| formula | space group | lab value | functional | remark | result |
|---|---|---|---|---|---|
| Ba₂Ag₂HfSe₅ (barium silver hafnium selenide) | C2/m, #12 | - | hybrid DFT (HSE06) | - | computed smallest direct band-gap energy Eg,dir 1.28 eV; computed band gap including spin-orbit coupling 0.85 eV; computed min. direct gap (incl. SOC) 1.24 eV |
| Fr₂AuI₅ (francium gold iodide) | I4mm, #107 | - | r²SCAN+rVV10 | - | mean Fr Bader volume 44.3 Å^3; mean Au Bader volume 24.9 Å^3; mean I Bader volume 47.7 Å^3 |
| Sr2Mn2CmO7 | I4mm | - | r²SCAN+U | - | V/N 12.3 Å^3/atom |
| CaMgPtSn intermetallic | Amm2, #38 | - | DFT (r2SCAN) | - | B0 67 GPa |
| Sr₃Bi₄ intermetallic | Cmcm, #63 | - | r²SCAN+rVV10 | - | interband contribution to ε2 at 3 eV 12; interband contribution to ε2 at 5 eV 6.2 |
| CdSe | P63mc | CdSe (F-43m): Young's modulus = 53 GPa (film, on GaSb (211)B substrate, nanoindentation); CdSe (hexagonal, P63mc): density = 5.68 g/cm³ (single crystal, 293 K); CdSe (wurtzite, P63mc): bulk modulus = 53 GPa | r²SCAN+rVV10 | - | modulus of elasticity in shear 14.3 GPa; Young's modulus E 39.4 GPa; Poisson coefficient 0.38; crystallographic density Dx 5.60 g/cc; hydrostatic bulk modulus 54.0 GPa; A^U 0.23 |
| La3Zn8 | Immm | - | DFT (r2SCAN) | - | relative change in magnetic moment per unit volumetric strain, (dM/M)/(dV/V) -0.37; hydrostatic bulk modulus 64.7 GPa |
| LaYIn₂ intermetallic | Pmmm, #47 | - | DFT (r2SCAN) | metallic, and in good metals electrons carry most of the heat | K/μ 1.86; longitudinal acoustic velocity 3.77 km/s; transverse acoustic velocity 2.11 km/s; average speed of sound 2.35 km/s; Debye temperature 229 K; minimum lattice thermal conductivity 0.48 W/mK |
| YMgIrPd intermetallic | F4̄3m, #216 | - | DFT (r2SCAN) | - | spectral reflectance R(λ) at 450 nm 50 %; spectral reflectance R(λ) at 550 nm 60 %; spectral reflectance R(λ) at 633 nm 67 %; spectral reflectance R(λ) at 650 nm 69 % |
| Sr₃RhTi₂O₉ (strontium rhodium titanium oxide) | P3̄m1, #164 | - | DFT (r2SCAN) | - | wavelength at the reflectance minimum 410 nm; reflectance at the dip 21 % |
| Au₅Ge₂Sb₂ | C2/m, #12 | - | DFT (r2SCAN) | - | mean Bader charge on gold atoms -0.43 e; mean Bader charge on germanium atoms 0.59 e; mean Bader charge on antimony atoms 0.49 e |
| Rb₂Ti₄H₃F₂₁ | P1̄, #2 | - | DFT (r2SCAN) | - | C24 -2.2 GPa; C25 0.6 GPa; C26 1.1 GPa; C34 0.7 GPa; C35 -0.8 GPa; C36 1.9 GPa |
| La₄Sb₂AsN₂ | C2/m, #12 | - | r²SCAN+rVV10 | - | electronic density of states at the Fermi level N(EF) 0.34 per eV per atom |
| C7H12N12O4S | P-1 | - | r²SCAN+SOC | - | magnitude of the valence-band spin splitting 0.00 meV; valence-band spin-splitting strength αv 0.00 eV Å; spin splitting of the conduction band 0.00 meV; spin-splitting coefficient α for conduction electrons 0.00 eV Å |
| MgSn(SO4)2 | C2/m | - | DFT (r2SCAN) | - | B0 60 GPa |
| Pd₆Zn₂P (palladium zinc phosphide) | P6̄2m, #189 | - | DFT (r2SCAN) | - | interband contribution to ε2 at 3 eV 9.3; interband contribution to ε2 at 5 eV 5.8 |